formula & space group & case & functional & remark & ionization energy [eV] & lab value \\
\hline
rhombohedral antimony(III) telluride (Sb$_2$Te$_3$) & R-3m & two-dimensional (2D) nanosheet, 1 layer thick & HSE06 & - & 5.11 & - \\
monoclinic ScAlGaN$_3$(010) surface & C2/c & 9.3 Å thick & r2SCAN & - & 4.33 & - \\
tetragonal SrMgSe$_2$(110) surface & P4/mmm & 14.8 Å thick & r2SCAN & - & 4.64 & - \\
rhombohedral molybdenum diselenide & - & two-dimensional (2D) nanosheet, layer count 2 & LDA & doubtful & 5.40 & - \\
cadmium telluride (CdTe) & - & (110) surface plane, 7.0 Å thick & LAK & - & 5.49 & ionisation energy 5.78 eV ((110) face) \\
orthorhombic SrSbBr(100) surface & Fdd2 & 4.9 Å thick & PBE0@PBE & doubtful: the cells may differ in a second way, such as a distortion that only some of them made, so their differences needn't come from the stated change & 4.69 & - \\
hafnon (hafnium orthosilicate) & - & (110) surface plane, 4.7 Å thick & PBEsol & - & 7.89 & - \\
tetragonal thorium(IV) chloride (ThCl$_4$) & I4$_1$/amd & (110) surface plane, 17.9 Å thick & r2SCAN+D3(BJ)-ATM & - & 8.53 & - \\
SrPb2Sn3O6 & - & sheet & r2SCAN & doubtful & 3.13 & - \\
wurtzite indium(III) phosphide(10-10) surface & - & 14.4 Å thick & PBE+D3 & - & 5.16 & InP (F-43m): ionisation energy 5.7 eV (sum of gap and electron affinity) \\
ordered In$_{0.5}$Ga$_{0.5}$N & - & (010) surface slab, ~12 Å thick, indexed on the ordered crystal's axes, outermost In replaced by Y & WC & - & 2.99 & - \\
Na4TlCl4Br & R-3m & (11-20) surface, 6.1 Å film & PBEsol & - & 5.44 & - \\
orthorhombic tridymite (silicon dioxide) & C222$_1$ & (110) surface plane, 13.0 Å thick & PBEsol & - & 6.50 & SiO2 (amorphous): ionisation energy 9.4 eV \\
rhombohedral YOF & R-3m & (0001) surface, 12.5 Å film & PBEsol & - & 6.41 & - \\
orthorhombic gallium niobate (GaNbO$_4$) & Cmmm & (010) surface plane, 13.4 Å thick & HSE06@PBE & - & 8.42 & - \\
monoclinic ordered In$_{0.4}$Ga$_{0.6}$P(010) surface & Cm & 6.0 Å thick & PBE & - & 5.32 & - \\
GaAl2As2P & P3m1 & (11-20) surface, 5.9 Å film & HSE06@PBE & - & 5.80 & - \\
monoclinic ordered HgSe$_{0.2}$Te$_{0.8}$(010) surface & Cm & 9.1 Å thick & PBE+D3(BJ) & - & 4.69 & - \\
Mg2CdZnO4 & P4mm & (110) surface, 4.4 Å film & PBE & - & 4.87 & - \\
trigonal In$_3$P$_2$As(11-20) surface & P3m1 & 4.2 Å thick & PBEsol & - & 5.29 & - \\
monoclinic Sn$_2$ZnO$_3$(100) surface & C2/m & 4.4 Å thick & LDA & - & 4.90 & - \\
monoclinic Zn$_2$Sn$_2$GeO$_8$(100) surface & C2/m & 5.2 Å thick & PBEsol & - & 7.18 & - \\
Hf$_2$Pt$_2$Se$_3$S$_5$ & - & two-dimensional (2D) nanosheet & PW91 & - & 5.77 & - \\
CdMgSTe & P3m1 & (11-20) surface, 6.5 Å film & HSE06@PBE & - & 6.30 & - \\